At the DFT-r2SCAN level, NbSbO₄ (space group Pnna, no. 52) shows an atomic volume of 13.8 A^3/atom. As measured, NbSbO4 (Pna21) has a volume of 13.47 Å³/atom (diffraction).
According to r2SCAN+U, Ag₂NiO₂ (space group R-3m, no. 166) has an atomic volume of 11.9 A^3/atom. Experimentally, Ag2NiO2 (R-3m) has a volume of 11.82 Å³/atom (diffraction).
According to DFT-r2SCAN, SrB₂S₄ (space group R-3, no. 148) has an atomic volume of 22.6 A^3/atom. When it is measured, the volume is 21.93 Å³/atom (diffraction).
At the DFT-r2SCAN level, RbZn(SO4)Cl (space group P21/c) shows an atomic volume of 18.3 A^3/atom. Experimentally, it has a volume of 18.04 Å³/atom (diffraction).
At the DFT-r2SCAN level, ZrNF (space group P2₁/c, no. 14) shows an atomic volume of 12.7 A^3/atom.
According to r2SCAN+U, GaMoO₃ (space group C2/c, no. 15) has an atomic volume of 13.0 A^3/atom.
According to r2SCAN+U, Mg₂VF₆ (space group P4₂/mnm, no. 136) has an atomic volume of 11.4 A^3/atom.
At the DFT-r2SCAN level, double perovskite LiLa₂RuO₆ shows an atomic volume of 12.3 A^3/atom. As measured, it has a volume of 12.20 Å³/atom (diffraction).
According to DFT-r2SCAN, NaVO₂F₂ (space group P2₁, no. 4) has an atomic volume of 12.7 A^3/atom. In the lab, it shows a volume of 12.96 Å³/atom (diffraction).
According to r2SCAN+rVV10, rock-salt CaSe has an atomic volume of 25.8 A^3/atom.
At the DFT-r2SCAN level, Na₂Ti₄O₉ (space group C2/m, no. 12) shows an atomic volume of 12.3 A^3/atom.
According to DFT-r2SCAN, cristobalite-type GeO₂ (space group P4₁2₁2, no. 92) has an atomic volume of 14.7 A^3/atom. Measurements on GeO2 (P42/mnm) find a volume of 9.26 Å³/atom (diffraction).
According to r2SCAN+rVV10, NaBr·2H₂O (space group P2₁/c, no. 14) has an atomic volume of 12.6 A^3/atom.
At the r2SCAN+U+rVV10 level, CoBr₂·2H₂O (space group C2/m, no. 12) shows an atomic volume of 13.5 A^3/atom.
At the DFT-r2SCAN level, Ba₃Ga₂O₆ (space group I4/mmm, no. 139) shows an atomic volume of 15.4 A^3/atom.
At the r2SCAN+U level, Li₂GeVO₅ (space group P4/nmm, no. 129) shows an atomic volume of 10.6 A^3/atom.
At the DFT-r2SCAN level, K3GdV2O8 (space group P21/m) shows an atomic volume of 15.5 A^3/atom.
According to DFT-r2SCAN, BiScO3 (space group Pnma) has an atomic volume of 13.1 A^3/atom. Experimentally, BiScO3 (C2) has a volume of 13.73 Å³/atom (diffraction).
At the DFT-r2SCAN level, CuCd₂(PO₄)₂ (space group P-1, no. 2) shows an atomic volume of 12.6 A^3/atom. As measured, it has a volume of 12.51 Å³/atom (295 K, diffraction).
According to DFT-r2SCAN, HfAuGa (space group P-6m2, no. 187) has an atomic volume of 18.1 A^3/atom.
According to r2SCAN+rVV10, kesterite Ag₂ZnSnTe₄ has an atomic volume of 31.6 A^3/atom.
According to DFT-r2SCAN, NaCuTe (space group P4/nmm, no. 129) has an atomic volume of 22.5 A^3/atom. Experimentally, NaCuTe (P4/nmm) has a volume of 22.73 Å³/atom (diffraction).
At the DFT-r2SCAN level, Sr2TmRuO6 (space group P21/c) shows an atomic volume of 13.4 A^3/atom.
At the DFT-r2SCAN level, NaCu(SO₄)F (space group C2/c, no. 15) shows an atomic volume of 11.7 A^3/atom.